Calculated properties

PSb₂Te₄ [R3̄m] / DFT (LDA) / N(E) within ~0.2 eV of E_F: 0.532 states/eV per atom / G_VRH: 13.94 GPa / aggregate Young's modulus Y (VRH): 38.40 GPa / stiffness matrix element C11: 71.57 GPa / stiffness matrix element C12: 49.99 GPa / stiffness matrix element C13: 40.71 GPa
CClN [I4mm] / r²SCAN+D3(BJ) / E_f: 0.31 eV atom⁻¹
La₃YIn₄ [P4/mmm] / OFR2 / N(E) within ~0.2 eV of E_F: 0.536 states/eV per atom
Fe₃Co₄Pd [Pm], (001) in-plane biaxial strain of -1.5% / DFT-PBEsol / calculated VBM–CBM gap: 0.00 eV
NbVO₅ [Cc], ε_[010] = +2%, uniaxial / DFT-PBEsol (remark: doubtful) / average electron effective mass: 1.69 m0
NiAg3 [P4/nmm], on the lattice of NiPt3 / DFT-PBEsol / N(E) within ~0.2 eV of E_F: 0.615 states/eV per atom / spin polarisation near the Fermi level: -44.43 % / maximum local spin moment: 0.405 μB / orbital magnetic moment of the most magnetic element: 0.038 μB
orthorhombic SiS2 [Ibam], -1% uniaxial strain along [001] / HSE06+D3 / first-shell S bond distance (max.): 2.122 Å / strain averaged over the two transverse directions: 0.034 %
Ti₃MoCo₂Si₃ [Amm2], (001) in-plane biaxial strain of -1% / DFT-HSE06 / mean atomic volume: 13.1 A^3/atom
CsAuBr2I [I4/mmm] / PET-OMAD-S (machine-learned potential) / mean atomic volume: 35.0 A^3/atom
Ga3PAs2 [Immm] / DFT-r2SCAN / mean atomic volume: 18.2 A^3/atom
cubic Laves phase CaPt₂, with the lattice vectors of CaRh₂ / DFT-PBEsol / lowest ω_opt(Γ) (< 0 if imaginary): 69.30 cm-1
CO₂ [P4₂/mnm], pressurized to 2 GPa / rev-vdW-DF2 / mean atomic volume: 12.3 A^3/atom; vs experiment: CO2 (Pa-3) at ambient pressure: volume 14.82 Å³/atom (150 K, diffraction)